Computed values

tetragonal Ga3 Rh1 in No. 136 by HSEsol -> lattice constant a 6.427 Å, lattice constant c 6.509 Å; vs measured: a = 6.481, c = 6.527 Å (powder XRD)
Ni3Ti-type HfPd$_{3}$ by RPBE -> volume 17 Å³/atom; vs measured: volume 15.57 Å³/atom (diffraction)
LiCaAlF6 in P-31c by GGA-PBEsol -> elastic constant C33 107 GPa, elastic constant C44 50.2 GPa, elastic constant C66 36.8 GPa
tetragonal Ru2 Si2 U1 in No. 139 by r²SCAN -> net moment 0.5 μB/atom
Cr2O3 in R-3c by LDA -> spin moment of Cr 1.88 μB; vs measured: ordered moment 2.8 μB (corundum, for Cr, neutron diffraction)
tetragonal tungsten disilicide in No. 139 by BLYP -> lattice constant a 3.285 Å, lattice constant c 7.947 Å; vs measured: a = 3.211 Å
orthorhombic cesium triborate (CsB$_{3}$O$_{5}$) in No. 19 by BLYP -> lattice constant a 6.181 Å, lattice constant b 8.615 Å, lattice constant c 10.219 Å; vs measured: a = 6.18, b = 8.48, c = 9.17 Å (diffraction, on the paper's own axes)
bismuthinite (bismuth sulfide) in No. 62 by OFR2 -> elastic constant C33 66.4 GPa, elastic constant C44 31.9 GPa, elastic constant C66 6.4 GPa
monoclinic Ge1 In2 Na2 S6 in No. 9 by r²SCAN -> volume 26 Å³/atom; vs measured: volume 25.07 Å³/atom (293 K, diffraction)
CrBr3 in R-3 by revPBE (remark: it relaxed far from the starting structure) -> volume 40 Å³/atom; vs measured: volume 25.74 Å³/atom (diffraction)
fluorite cadmium fluoride in No. 225 by rVV10 -> isotropic shear modulus 29.4 GPa, isotropic Young's modulus 80.7 GPa, isotropic Poisson's ratio 0.370, elastic constant C11 172 GPa, elastic constant C12 69.4 GPa, elastic constant C13 69.4 GPa; vs measured: shear modulus 33.01 GPa (fluorite, 295 K, Hill average of single-crystal constants, ultrasonic pulse), Poisson's ratio 0.36 (fluorite, 295 K, Hill average of single-crystal constants, ultrasonic pulse), C11 184 GPa (cubic), C12 66.7 GPa
orthorhombic Eu3 In2 P4 in No. 58 by B3LYP -> computed band gap 0.8 eV; vs measured: band gap 0.5 eV (approximate, from Eg/2kT fit over 130-300 K, resistivity vs temperature)
cattierite (cobalt disulfide) by HSEsol -> isotropic shear modulus 86.2 GPa, isotropic Young's modulus 203 GPa, isotropic Poisson's ratio 0.175
marcasite-type OsP2 in Pnnm by RPBE -> energy of formation -0.5 eV/atom; vs measured: formation enthalpy -33 kcal/mol (298 K)
rock-salt rubidium iodide by r2SCAN0 -> energy of formation -1.8 eV/atom; vs measured: formation enthalpy -334 kJ/mol (cubic, 298 K)
CaCu5-type LaNi5 in P6/mmm by vdW-DF-cx -> spin moment of Ni 0.34 μB